DFT results

* RbEr(SO4)2 (space group R32): HSE06 hybrid DFT (remark: 4f levels left out) calculated smallest valence-to-conduction band separation at the same k-point 7.75 eV
* LaI3 (space group P63/m): r²SCAN+rVV10 calculated smallest valence-to-conduction band separation at the same k-point 2.62 eV
* CdCr5S8 (space group I-4m2): r2SCAN meta-GGA calculated smallest valence-to-conduction band separation at the same k-point 0.47 eV
* RaLu2O4 (space group Cmcm): HSE06 hybrid DFT calculated smallest valence-to-conduction band separation at the same k-point 4.47 eV, crystallographic density Dx 9.75 g/cm³
* Rb2MnCl5 (space group P4/mmm): r²SCANh calculated smallest valence-to-conduction band separation at the same k-point 1.99 eV, crystallographic density Dx 2.74 g/cm³
* AgBiI4 (space group P2/m): HSE06 hybrid DFT calculated smallest valence-to-conduction band separation at the same k-point 2.11 eV [lab value: AgBiI4 (alloy, Fd-3m): smallest direct gap = 1.8 eV (film, UV-vis absorption)]
* KSr2ScSe4 (space group C2/m): HSE06 hybrid DFT calculated smallest valence-to-conduction band separation at the same k-point 2.62 eV
* HgSiF6 (space group R-3): HSE06 hybrid DFT calculated smallest valence-to-conduction band separation at the same k-point 5.54 eV
* Rb5S2Cl (space group P212121): HSE06 hybrid DFT calculated smallest valence-to-conduction band separation at the same k-point 3.03 eV
* Cr3AsS7 (space group R3): r2SCAN meta-GGA calculated smallest valence-to-conduction band separation at the same k-point 1.32 eV
* Sr(ClO4)2 (space group C2/m): HSE06 hybrid DFT calculated smallest valence-to-conduction band separation at the same k-point 7.63 eV
* KBOS (space group Cmc21): HSE06 hybrid DFT calculated smallest valence-to-conduction band separation at the same k-point 4.33 eV
* ordered Hf0.7Ti0.3O2 (space group P2/c): HSE06 hybrid DFT calculated smallest valence-to-conduction band separation at the same k-point 5.17 eV, crystallographic density Dx 8.24 g/cm³, formation energy ΔEcp relative to the most competing phases 26 meV atom⁻¹
* La2TiO2N2 (space group I4/mmm): r²SCANh calculated smallest valence-to-conduction band separation at the same k-point 1.34 eV, crystallographic density Dx 6.54 g/cm³, formation energy ΔEcp relative to the most competing phases 15 meV atom⁻¹
* BaNb2V2O11 (space group R-3m): HSE06 hybrid DFT calculated smallest valence-to-conduction band separation at the same k-point 3.58 eV
* Li2MnO2 (space group I212121): HSE06 hybrid DFT calculated smallest valence-to-conduction band separation at the same k-point 3.81 eV